DFT results

r²SCAN+rVV10 run on α-silver vanadium trioxide finished: compression modulus = 65 GPa
r²SCAN+rVV10 run on MgC (P-3m1) finished: D_calc = 1.94 g/cm3, energy relative to competing phases = 43 meV per atom, cohesive energy = 4.72 eV/atom, N(E_F) = 0.21 per eV per atom
r2SCAN run on MnGeS₃ (No. 20) finished: site magnetic moment (max.) = 4.13 μB, magnetic polarization J = 0.00 T, ferromagnetic stabilization energy relative to the lowest competing magnetic order = -96 meV per magnetic atom
r²SCAN+rVV10 run on AlHTe (No. 4) finished: atomic volume = 21.1 Å³/atom
r2SCAN run on PdHf₂O₅ (No. 2), spin polarisation off finished: formation enthalpy = -2.84 eV/atom
the RPA on the bulk modulus (on r²SCAN's orbitals) run on Ti5Si3 (I4/mcm) finished: RPA bulk modulus = 143 GPa; vs lab value: Ti5Si3 (P63/mcm): bulk modulus 140 GPa (single crystal, Hill average of elastic constants measured by resonance)
HSE06 run on Cd₃CoCr₈S₁₆ (No. 186) finished: calculated direct gap E_g^dir = 2.13 eV
r2SCAN run on MnOsB₂ (No. 187) finished: total magnetic moment per atom = 0.00 μ_B/atom
r²SCAN+U run on CuNiCoFeO₄ (No. 129) finished: total magnetic moment per atom = 0.00 μ_B/atom
r²SCAN+U+rVV10 run on CrVF₇ (No. 20) finished: D_calc = 3.81 g/cm3, energy relative to competing phases = 13 meV per atom
r2SCAN run on ScAl2N3 (I4cm) finished: D_calc = 3.43 g/cm3, energy relative to competing phases = 163 meV per atom, cohesive energy = 5.91 eV/atom
r²SCAN+rVV10 run on Ta3SiBi2 (P1), no spin finished: D_calc = 11.82 g/cm3, cohesive energy = 6.04 eV/atom, N(E_F) = 0.478 per eV per atom
HSE06+D3 run on Fe₃(PO₄)(OH)₆·3H₂O (No. 160) finished: formation enthalpy = -1.41 eV/atom
r2SCAN run on Fe₂PdAg (No. 129) finished: D_calc = 9.62 g/cm3, energy relative to competing phases = 0 meV per atom, N(E_F) = 0.52 per eV per atom
r2SCAN run on Li₅BO₄ (No. 61) finished: formation enthalpy = -2.23 eV/atom
r²SCAN+rVV10 run on Ge₂S₄F (No. 20) finished: total magnetic moment per atom = 0.00 μ_B/atom